First-principles data

According to PET-MAD-S 1.6+D3(BJ) (machine-learned potential), antifluorite Rb2S in Fm-3m has an atomic volume of 38.0 Å3/atom. Experiment gives Rb2S (Fm-3m) a volume of 37.31 Å³/atom (diffraction).
According to PBEsol, the (11-20) surface of PtNi2Si6 in P-3m1 (3.9 Å film) has a workfunction of 4.48 eV.
According to r²SCAN, ordered Mg₀.₂Cd₀.₄Zn₀.₄Te in R3m, no. 160 has a ΔEf of -0.64 eV/atom.
According to PET-OMat-S (machine-learned potential), In substituting for Ge in hafnium germanate (HfGeO₄) in Cmmm, no. 65 (1 in 4) has a substitutional energy of 1.52 eV.
At the PBE level, a (110)-oriented surface of Cu₂MgTi in P4/mmm, no. 123 (6.6 Å film) shows a mean nearest-neighbour (NN) spacing of 2.601 Å, a film thickness t from the outermost nuclear positions of 4.726 Å and a shortest interatomic contact of 2.527 Å.
According to r²SCAN, a (110)-oriented surface of tetragonal silver gallium disulfide (4.1 Å film) has a conduction band minimum below the vacuum level of 3.62 eV.
According to PBE, a (001)-oriented surface of rutile-type iridium(IV) oxide (7.9 Å film) (remark: doubtful: it includes the strain energy of another functional's geometry) has a surface energy of 2.51 J/m2.
According to LAK, a neutral Te vacancy in wurtzite magnesium telluride (36-atom cell) has a computed max. energy gap near EF of 2.054 eV and a computed electronic gap between occupied and empty levels of 2.054 eV. As measured, undoped MgTe (β, wurtzite, P63mc) has a band gap of 3.49 eV (direct).
At the r²SCAN level, a sheet of BiSbSe2Te shows a valence band maximum below the vacuum level of 5.74 eV.
At the PBE level, Na₃S₃SbSe in R3m, no. 160 shows a reciprocal of the direction-averaged inverse hole effective mass of 0.970 m_0, a Γ-point frequency of the computational cell's topmost phonon branch of 360.8 cm-1 and an energy of mixing ΔE_mix (reference states: Na₃SbS₄ and Na₃SbSe₄, both in space group I4̄3m) of -0.544 meV/atom.
At the PBE0@PBE level, a two-dimensional crystal of ordered InSe₀.₅S₀.₅ in R3m, no. 160 (3 layers) shows a computed bandgap of 2.15 eV.
At the LDA level, a (110)-oriented surface of ordered PtCd₀.₅Zn₀.₅ in P4/mmm, no. 123 (8.2 Å film) shows a near-Fermi-level density of states (DOS, window half-width ≈ 0.2 eV) of 0.352 states/eV per atom.
According to PBE, CoSi₄W in P4/mmm, no. 123 has a near-Fermi-level density of states (DOS, window half-width ≈ 0.4 eV) of 0.295 states/eV per atom.
At the PBE+D3(BJ) level, a two-dimensional crystal of ordered NbS₁.₅Te₀.₅ in Pmn2₁, no. 31 (1 layer) (remark: doubtful) shows a workfunction of 5.72 eV.
At the PBEsol level, a (112̄0)-oriented surface of AlGaNP in P3m1, no. 156 (3.5 Å film) shows a conduction band minimum below the vacuum level of 3.19 eV.
At the LDA (VWN) level, ReRu in R3̄m, no. 166 shows a near-Fermi-level density of states (DOS, window half-width ≈ 0.2 eV) of 0.976 states/eV per atom and an average Fermi velocity of 5.706 10⁵ m/s.